Comparing methods with experiment: volume

### Hg2AsCl2 (C2/m)
| source | value | notes |
|---|---|---|
| r2SCAN meta-GGA | 26.07 Å³/atom | calculated |
| DFT (PBE) | 27.56 Å³/atom | calculated |
| r2SCAN+rVV10 | 25.38 Å³/atom | calculated |
| measured | 25.18 Å³/atom | diffraction |

### CeIr2B2 (Fddd)
| source | value | notes |
|---|---|---|
| r2SCAN meta-GGA | 15.06 Å³/atom | calculated |
| DFT (PBE) | 15.07 Å³/atom | calculated |
| measured | 15.02 Å³/atom | diffraction |

### C8H6Cl2CuN2 (C2/m)
| source | value | notes |
|---|---|---|
| r2SCAN+rVV10 | 10.73 Å³/atom | calculated |
| measured | 11.11 Å³/atom | 113 K, diffraction |

### Tl2Cr3O12 (Pbcn)
| source | value | notes |
|---|---|---|
| r2SCAN+U | 14.61 Å³/atom | calculated |
| r2SCAN meta-GGA | 14.6 Å³/atom | calculated |
| measured | 14.35 Å³/atom | 293 K, diffraction |

### BeF2 (I-43m)
| source | value | notes |
|---|---|---|
| r2SCAN meta-GGA | 16 Å³/atom | calculated |
| DFT (PBE) | 17 Å³/atom | calculated |
| r2SCAN+rVV10 | 15.27 Å³/atom | calculated |
| measured | 17.24 Å³/atom | diffraction |

### Ca3ZrSi2O9 (P21/c)
| source | value | notes |
|---|---|---|
| HSE06 hybrid DFT | 13.09 Å³/atom | calculated |
| DFT-LDA | 12.49 Å³/atom | calculated |
| PBE0 | 13.08 Å³/atom | calculated |
| DFT (PBE) | 13.4 Å³/atom | calculated |
| HSEsol | 12.76 Å³/atom | calculated |
| measured | 13.05 Å³/atom | diffraction |

### C9H8O4 (P-1)
| source | value | notes |
|---|---|---|
| r2SCAN+rVV10 | 9.43 Å³/atom | calculated |
| measured | 10.05 Å³/atom | 150 K, diffraction |

### milotaite (PdSbSe)
| source | value | notes |
|---|---|---|
| DFT (PBE) | 22.07 Å³/atom | calculated |
| r2SCAN meta-GGA | 21.73 Å³/atom | calculated |
| DFT (PBEsol) | 20.96 Å³/atom | calculated |
| DFT-LDA | 20.48 Å³/atom | calculated |
| PET-OMat-S (machine-learned potential) | 22.07 Å³/atom | calculated |
| measured | 21.08 Å³/atom | diffraction |
| measured | 21.02 Å³/atom | diffraction |

### BaMo2(PO4)3 (R-3c)
| source | value | notes |
|---|---|---|
| r2SCAN meta-GGA | 14.2 Å³/atom | calculated |
| r2SCAN+U | 14.3 Å³/atom | calculated |
| measured | 13.52 Å³/atom | diffraction |

### ZnIn2S4 (R3m)
| source | value | notes |
|---|---|---|
| rVV10 | 23.78 Å³/atom | calculated |
| MACE-MPA-0+D3(BJ) (machine-learned potential) | 22.68 Å³/atom | calculated |
| r2SCAN+rVV10 | 22.7 Å³/atom | calculated |
| HSE06+D3 | 22.09 Å³/atom | calculated |
| r2SCAN+D3(BJ) | 22.67 Å³/atom | calculated |
| measured | 22.90 Å³/atom | diffraction |

### PdC10N2H8Br2Cl2 (P-1)
| source | value | notes |
|---|---|---|
| r2SCAN+rVV10 | 13.59 Å³/atom | calculated |
| r2SCAN+D3(BJ) | 13.72 Å³/atom | calculated |
| HSE06+D3(BJ) | 13.76 Å³/atom | calculated |
| rVV10 | 13.7 Å³/atom | calculated |
| PET-MAD-S 1.6+D3(BJ) (machine-learned potential) | 13.87 Å³/atom | calculated |
| measured | 14.00 Å³/atom | 150 K, diffraction |

### C6H12O4S (P21)
| source | value | notes |
|---|---|---|
| r2SCAN+rVV10 | 7.79 Å³/atom | calculated |
| measured | 8.27 Å³/atom | 273 K, diffraction |